First-principles data

| Formula | Space group | System | Theory | Remark | Bulk modulus [GPa] | measured |
|---|---|---|---|---|---|---|
| MgCd3Se4 | P3m1, No. 156 | - | revPBE | - | 41 | - |
| ZnIr | Pm-3m, No. 221 | - | LDA | - | 268 | - |
| TiGe | F-43m, No. 216 | on the lattice of PbGe | GGA-PBEsol | - | 15 | - |
| In2Ga3AlN6 | P3m1, No. 156 | - | PET-MAD-S 1.6 (machine-learned potential) | - | 173 | - |
| simple cubic Bi | - | - | SCAN | - | 54 | Bi (R-3m): bulk modulus = 31.5 GPa (300 K) |
| Sc4Ga3AlN8 | P3m1 | - | PET-OMat-S (machine-learned potential) | - | 149 | - |
| MnCo2Ge | Fm-3m | - | GGA-PBEsol | - | 229 | - |
| TaNbSi2 | R-3m, No. 166 | - | MACE-MPA-0 (machine-learned potential) | - | 115 | - |
| Nb2S5 | I4/mmm, No. 139 | - | SevenNet-l3i5 (machine-learned potential) | doubtful: it relaxed to a cell whose proportions differ from the given one's by over 8% | 53 | - |
| AlAgCu2 | P-3m1 | - | PET-OMat-S (machine-learned potential) | - | 109 | - |
| B1 LaN | - | - | MACE-MPA-0 (machine-learned potential) | - | 124 | bulk modulus = 135 GPa (rocksalt (B1), powder, 300 K, high-pressure XRD) |
| cubic PbTiO3 | Pm-3m, No. 221 | started as Pmmm | vdW-DF-C09 | - | 194 | PbTiO3 (tetragonal perovskite, P4mm): bulk modulus = 82.4 GPa (298 K, Birch-Murnaghan fit with K0' fixed at 4, high-pressure X-ray diffraction) |
| CuAlO2 | P3m1 | - | MACE-MPA-0 (machine-learned potential) | - | 91 | CuAlO2 (R-3m): bulk modulus = 200 GPa (high-pressure X-ray diffraction) |
| wurtzite AlSb | P63mc | - | GGA-PBE | - | 49 | AlSb (sphalerite, F-43m): bulk modulus = 59.3 GPa (300 K, from elastic constants, ultrasonic wave propagation) |
| GaAlAsSb | Pmm2, No. 25 | on the lattice of GaAlPSb | GGA-PBEsol | - | 78 | - |
| Ag5Cl4Br | I4/mmm, No. 139 | - | PET-OMat-S (machine-learned potential) | - | 41 | - |